{"compound": "D022 TiAl3", "space_group": "I4/mmm", "system": "at a pressure of 1.5 GPa", "method": "PBEsol", "N(E) within ~0.2 eV of E_F [states/eV per atom]": 0.426, "average band velocity magnitude at E_F [10⁵ m/s]": 4.661, "direction-averaged Drude plasma frequency [eV]": 4.266, "basal-plane Drude plasma energy ħω_p [eV]": 4.392, "unscreened plasma frequency along c [eV]": 4.002, "ρ × λ (directional average) [10⁻¹⁶ Ω m²]": 14.32}
{"compound": "CdSnS3", "system": "two-dimensional (2D) nanosheet", "method": "LDA", "N(E) within ~0.2 eV of E_F [states/eV per atom]": 0.322}
{"compound": "PtNi2RuAl2", "space_group": "P4mm", "method": "WC", "N(E) within ~0.2 eV of E_F [states/eV per atom]": 0.903}
{"compound": "Ta4BC", "space_group": "I422", "system": "shear strain of +2.25% between the [001] and [100] directions", "method": "r2SCAN", "N(E) within ~0.2 eV of E_F [states/eV per atom]": 0.447, "strain energy [meV/atom]": 3.347, "shearing stress (τ) [GPa]": 3.674}
{"compound": "HfWSe5", "space_group": "I4mm", "system": "at 3 GPa", "method": "PBEsol", "N(E) within ~0.2 eV of E_F [states/eV per atom]": 0.547}
{"compound": "cubic NbN", "system": "using the ZrN cell parameters", "method": "PBEsol", "N(E) within ~0.2 eV of E_F [states/eV per atom]": 0.512, "average band velocity magnitude at E_F [10⁵ m/s]": 7.954}
{"compound": "FeCoNi2", "space_group": "Pmmm", "system": "-3% isotropic strain within the (001) plane", "method": "revPBE", "N(E) within ~0.2 eV of E_F [states/eV per atom]": 0.819, "average band velocity magnitude at E_F [10⁵ m/s]": 2.847, "near-E_F spin polarization [%]": -64.08, "maximum spin magnetic moment on a single atom [Bohr magnetons]": 2.618}
{"compound": "PdCuPtSn", "space_group": "F-43m", "method": "PBEsol", "N(E) within ~0.2 eV of E_F [states/eV per atom]": 0.416, "average band velocity magnitude at E_F [10⁵ m/s]": 8.446}
{"compound": "Ta2VC3", "space_group": "I4/mmm", "method": "r2SCAN", "N(E) within ~0.2 eV of E_F [states/eV per atom]": 0.379}
{"compound": "TaWCN", "space_group": "Pmm2", "system": "under uniaxial strain of -1.5% in the [001] direction", "method": "rev-vdW-DF2", "N(E) within ~0.2 eV of E_F [states/eV per atom]": 0.080, "strain energy [meV/atom]": 4.490, "axial stress under uniaxial loading (tensile positive) [GPa]": -9.331}
{"compound": "InGa2N2As", "space_group": "Cm", "method": "r2SCAN", "N(E) within ~0.2 eV of E_F [states/eV per atom]": 0.032}
{"compound": "cubic double perovskite CoPb2TeO6", "method": "revTPSS", "remark": "not the ground state", "N(E) within ~0.2 eV of E_F [states/eV per atom]": 0.672, "near-E_F spin polarization [%]": -97.73, "maximum spin magnetic moment on a single atom [Bohr magnetons]": 2.533, "lab value": "CoPb2TeO6 (P21/c): ordered moment = 2.43 μB (for Co, at 5 K, by neutron diffraction, on a powder)"}